Computed values

crystal, symmetry, experiment, method, result
AlBAs₂, I4̄2d, -, HSEsol, calculated bandgap energy 1.32 eV
magnesium aluminum germanide (MgAlGe), P4/nmm, -, r2SCAN meta-GGA, formation energy -0.05 eV atom⁻¹
UCoB2, Pnma, -, r2SCAN meta-GGA, volume 11.2 Å³/atom
nickel manganese chromium oxide (NiMn₂Cr₂O₈), P1̄, -, r2SCAN meta-GGA, density 5.33 g/cc; formation energy ΔE_cp relative to the most competing phases 63 meV atom⁻¹; cohesive energy 5.15 eV atom⁻¹
Mg2C3, Pnnm, -, HSE06 hybrid DFT, calculated bandgap energy 2.43 eV
rubidium thallium selenide (RbTlSe), P4̄3m, -, r²SCAN+rVV10, net spin moment 0.00 μB per atom
BaMnO2, Pna21, -, r²SCAN+U, maximum atomic magnetic moment μ_max 3.93 μ_B; saturation magnetic polarisation J_s 0.00 T; energy of the lowest non-ferromagnetic order relative to the ferromagnetic state -68 meV per magnetic atom
α-CdSO₄, -, volume = 12.12 Å³/atom (diffraction), HSE06 hybrid DFT, volume 12.6 Å³/atom